HSE06@PBE gives AsIr₂S₂Sb (space group P2₁) a calculated band-gap energy of 2.0 eV.
optB88-vdW gives In (indium metal) (space group P6₃/mmc) a calculated band-gap energy of 0.0 eV. As measured, In (I4/mmm) has a band gap of 0 eV (a metal, no gap).
DFT-PBE gives a sheet of Mo2S2SeTe (space group Pm) (2 layers) a calculated band-gap energy of 0.8 eV.
HSE06@PBE gives a slab cut parallel to the (110) plane of InAs (indium monoarsenide) (≈9 Å thick, As → N substitution at the outermost As sites) (remark: doubtful: the gap is so narrow that the bands may be crossed or inverted) a calculated band-gap energy of 0.1 eV.
HSE06@PBE predicts that a free-standing 2D crystal of rhombohedral bismuth triselenide (2L) has a calculated band-gap energy of 0.8 eV. Experimentally, Bi2Se3 (tetradymite-type layered, R-3m) has an optical gap of 0.52 eV (few layers, film, 6 layers, optical absorption).
DFT-r2SCAN predicts that the (010) surface of NaNO2 (space group Imm2) (8.1 Å film) has a calculated band-gap energy of 2.1 eV. In experiments on bulk NaNO2 (Imm2), the optical gap is 3.14 eV (single crystal, 298 K, approximate, optical absorption edge).
DFT-HSE06 gives a sheet of BiSbI6 (space group R3) (2 layers) a calculated band-gap energy of 2.8 eV.
DFT-PBE predicts that a (112̄0)-oriented AlAsGa₂P₂ surface (space group P3m1) (thickness t = 7.8 Å) has a calculated band-gap energy of 1.3 eV.